Simulation summary

Formula	Symmetry	Case	Method	Remark	Result	experiment
CuTaVO₆	P1	-	HSE06 hybrid DFT	not the ground state	computed VBM–CBM gap 2.95 eV	-
LaNiSb	P6₃/mmc	+1.2% isotropic strain within the (101̄0) plane	r2SCAN meta-GGA	-	c lattice constant 8.622 angstrom; crystal density 7.345 g/cm³; average nearest-neighbour interatomic distance 2.778 angstrom; min. Sb–1NN distance 2.536 angstrom; longest Sb–X distance (X = first-shell neighbor) 2.541 angstrom; strain perpendicular to the (101̄0) plane -1.250 %	unstrained LaNiSb (P63/mmc): a = 4.406, c = 8.396 Å (X-ray powder diffraction)
Fe₇Co	I4/mmm	-	r2SCAN meta-GGA	-	net magnetization 2.53 μB/atom	-
AuTaCl₆	R3̄	-	HSE06 hybrid DFT	-	computed VBM–CBM gap 2.12 eV	-
InGaO₃	P6₁	-1% [0001] uniaxial strain	GLLB-SC	-	computed VBM–CBM gap 4.43 eV	unstrained InGaO3 (β-Ga2O3 type, C2/m): band gap = 3.3 eV (approximate)
Pb₄CdS₂Te₃	Cm	at 1 gigapascals	GGA-PBEsol	doubtful: the gap is so narrow that the bands may be inverted	me* 0.19 mₑ	-
LaYBi₂	P4/mmm	-	GGA-PBEsol	-	volume 32.9 A^3/atom	-
BaCu₂P₂	I4/mmm	+3.6% isotropic strain within the (100) plane	PET-OMat-S (machine-learned potential)	-	volume 20.3 A^3/atom	-
Ti₅Co₆Cu	Immm	-	r2SCAN meta-GGA	-	a 4.045 angstrom; b 6.116 angstrom; c lattice constant 12.04 angstrom; crystal density 7.318 g/cm³; average nearest-neighbour interatomic distance 2.474 angstrom; min. Ti–1NN distance 2.447 angstrom	-
C10H16N2Se2	P-1	at 1 GPa	rVV10	doubtful	me* 2.35 mₑ	-
La₂ScNi₉	R3̄m	-	SOGGA	-	DOS near EF (about ±0.4 eV) 1.012 states/eV per atom	-
LaSeO	Cmce	on the lattice of LaSO	GW (G0W0 from HSE06)	-	median ħω of optical transitions 7.433 eV	-
Pd2Au3AgIn3	P-62m	at 5 GPa	r2SCAN meta-GGA	-	volumetric strain -3.701 %	-
Hf3NbC2N2	R-3m	-	PET-OMat-S (machine-learned potential)	-	bulk elastic modulus 256 GPa	-
CsIH₆	R3̄m	-	DFT-LDA	-	computed VBM–CBM gap 0.72 eV	-
Sc₄PtNi₂Al	R3̄m	-	HSE06 hybrid DFT	-	volume 17.3 A^3/atom	-
KIn3I4	Cmmm	-	r2SCAN-L	-	volume 43.2 A^3/atom	-
Sr₂CrTaO₆	P4/mcc	-	PET-OMat-S (machine-learned potential)	not the ground state	maximum zone-centre vibrational frequency of the computational cell 848.5 cm^-1; ΔE vs. I4/m order 30.18 meV/atom	-
Sn₄PbSi₃	Amm2	constrained to the Sn₄GeSi₃ lattice	HSE06 hybrid DFT	-	computed VBM–CBM gap 0.00 eV	-
PuTe	Pm3̄m	-	GGA-PBEsol	-	Debye temperature from elastic wave velocities 200.5 K	-
YbBO₃	R3̄c	-	HSE06 hybrid DFT	4f levels left out	computed smallest valence-to-conduction band gap at the same k-point 7.516 eV; median ħω of optical transitions 13.27 eV	-
InGa₂AuP₄	P4̄2m	-	HLE17	-	DOS near EF (about ±0.2 eV) 0.464 states/eV per atom	-
Na₂TeO₄	Cmcm	-	MACE-MPA-0 (machine-learned potential)	-	lowest ω_opt(Γ) (< 0 if imaginary) 17.20 cm^-1	-
Rb2CaBr4	I4/mmm	-	GGA-PBEsol	-	me* 0.37 mₑ	-
Cr₂Pd₃Pt₅	Pm	non-spin-polarized	GGA-PBEsol	-	volume 14.1 A^3/atom	-
Rb2SiSb2	Ibam	-0.5% biaxial strain in the (010) plane	HSE06 hybrid DFT	-	computed VBM–CBM gap 1.17 eV	-
Ti₆C₅S	C2/m	at 9 gigapascals	r2SCAN meta-GGA	-	DOS near EF (about ±0.4 eV) 0.276 states/eV per atom	-
Fe₃PtNi₂	P3m1	-	HSE06 hybrid DFT	-	net magnetization 1.84 μB/atom	-
CdSnN₂	I4₁/amd	-	PET-OMat-S (machine-learned potential)	-	formation energy per atom 0.37 eV per atom	-
Ba₂PtCuSb₂	P6̄m2	+3% isotropic strain within the (0001) plane	HSE06 hybrid DFT	-	DOS near EF (about ±0.2 eV) 0.387 states/eV per atom	-
ZrAl3-type Pd3In	I4/mmm	-1.5% biaxial strain in the (110) plane, other dimensions held	r2SCAN meta-GGA	-	computed VBM–CBM gap 0.00 eV	-
NbVTi₄Si₂C₈	Pm	-	r2SCAN meta-GGA	-	formation energy per atom -0.20 eV per atom	-